First-principles data

molysite (FeCl3) [R-3] by DFT (LDA) -> max. atomic spin moment m_s 3.632 μ_B [experiment: ordered moment = 4.3 μB (for Fe, 4.2 K, neutron diffraction)]
orthorhombic MnGeO₄ [Cmmm] by DFT-HSE06 (remark: not the ground state) -> max. atomic spin moment m_s 2.950 μ_B
trigonal VMo₃Se₅Te₃ [P3m1] by DFT-PBE -> max. atomic spin moment m_s 1.194 μ_B
trigonal silver pyrovanadate [P3̄m1] by DFT-r2SCAN -> max. atomic spin moment m_s 0.000 μ_B
orthorhombic Na₂CoInF₇ [Ima2] by PBE+U -> max. atomic spin moment m_s 2.800 μ_B
RbMnTlF6 [Imma] by DFT-r2SCAN -> max. atomic spin moment m_s 4.520 μ_B
hexagonal BaCo₂Al₉ [P6/mmm] by DFT-PBE -> max. atomic spin moment m_s 0.000 μ_B
rhombohedral NiMgTi₂O₆ [R3] by PW91 -> max. atomic spin moment m_s 1.505 μ_B